Computed values

Crystal & Symmetry & System & lab value & Functional & Volume [Å³ per atom] \\
\hline
HfZrTiN3 & P3m1 & +3% biaxial strain in the (0001) plane & - & PET-OMAD-S (machine-learned potential) & 11.2 \\
HfZr5N6 & P-6m2, No. 187 & - & - & DFT (PBE) & 12.1 \\
gadolinium scandate & Pnma, No. 62 & uniaxial strain ε = +3% along [100] & unstrained GdScO3 (Pnma): volume = 12.47 Å³/atom (diffraction) & rigid-ion Morse (force field) & 12.9 \\
Co6ZrSiGe5 & P-6m2, No. 187 & uniaxial strain ε = +1% along [1-100] & - & DFT (PBEsol) & 12.7 \\
NbMo3N4 & C2/m, No. 12 & -1% biaxial strain parallel to (010) & - & DFT (PBE) & 10.1 \\
rock-salt indium nitride & Fm-3m, No. 225 & - & InN (P63mc): volume = 15.39 Å³/atom (diffraction) & DFT (PBE) & 13.0 \\
germanium carbide & Imm2, No. 44 & - & - & rev-vdW-DF2 & 14.2 \\
MnGaSe2I & P2/m, No. 10 & - & - & PET-OMat-S (machine-learned potential) & 28.0 \\
Pd2Ni2SiGe3 & Pm, No. 6 & - & - & SevenNet-l3i5 (machine-learned potential) & 14.9 \\
SnPbSeTe & P4/mmm, No. 123 & uniaxial strain ε = -1.5% along [001] & - & DFT (r2SCAN) & 30.9 \\
In2GaAlN4 & Pm, No. 6 & - & - & DFT (PBEsol) & 13.1 \\
zinc-blende gallium phosphide & F-43m, No. 216 & under 4 GPa pressure & GaP (F-43m) at ambient pressure: volume = 20.24 Å³/atom (diffraction) & DFT (PBE) & 19.9 \\
fluorite titanium dioxide & Fm-3m, No. 225 & - & TiO2 (P42/mnm): volume = 10.38 Å³/atom (diffraction) & AM05+SOC & 9.1 \\
SnSiO4 & I41/a, No. 88 & - & - & PET-OMAD-S (machine-learned potential) & 9.8 \\
tantalum phosphide & P-62m, No. 189 & - & - & DFT (PBEsol) & 17.5 \\
Ga3PSb2 & Imm2, No. 44 & -2.4% biaxial strain parallel to (010) & - & DFT (r2SCAN) & 24.8 \\
HfZrSe2Te2 & P2/m & -2.4% uniaxial strain along [001] & - & r²SCAN+D3(BJ) & 28.0 \\
AlBNP & P-6m2, No. 187 & - & - & PBE+D3(BJ) & 15.0 \\
zinc-blende indium antimonide & F-43m, No. 216 & - & volume = 34.12 Å³/atom (diffraction) & DFT (PBEsol) & 34.5 \\
zirconia & P42/nmc, No. 137 & - & volume = 11.13 Å³/atom (diffraction) & PET-MAD-S 1.6 (machine-learned potential) & 11.3 \\
nickel sulfate & Cmcm, No. 63 & - & volume = 10.68 Å³/atom (diffraction) & PET-OMat-S (machine-learned potential) & 11.1 \\
PdCuNiSn & F-43m, No. 216 & under 7.5 GPa pressure & - & DFT (PBEsol) & 13.6 \\
MgGeN2 & R3m & +1.6% biaxial strain in the (0001) plane & - & WC & 12.6 \\
LiIn7 & P-6m2 & - & - & DFT (PBEsol) & 24.4 \\
WCoAl & P3112, No. 151 & - & - & DFT (PBEsol) & 13.3 \\
Sc3InN4 & Cmmm, No. 65 & uniaxial strain ε = +2% along [001] & - & DFT (PBE) & 12.0 \\
SnGeSi2O8 & Cmm2, No. 35 & -3% biaxial strain parallel to (001) & - & DFT (PBEsol) & 8.9 \\
Co2NiAg & F-43m, No. 216 & under 10 GPa pressure & - & SevenNet-0 (machine-learned potential) & 11.9 \\
TlI-type tin monosulfide & - & uniaxial strain ε = -1.2% along [001] & unstrained SnS (Pnma): volume = 24.54 Å³/atom (diffraction) & rev-vdW-DF2 & 24.0 \\
Al7PAs5Sb & R3m, No. 160 & - & - & PET-OMAD-S (machine-learned potential) & 23.3 \\
matlockite-type BaFCl & - & under 2 GPa pressure & BaFCl (P4/nmm) at ambient pressure: volume = 23.25 Å³/atom (diffraction) & PET-OMat-S (machine-learned potential) & 23.3 \\
MgTiNi2Bi2 & R3m & -2% biaxial strain in the (0001) plane & - & DFT (PBEsol) & 18.3 \\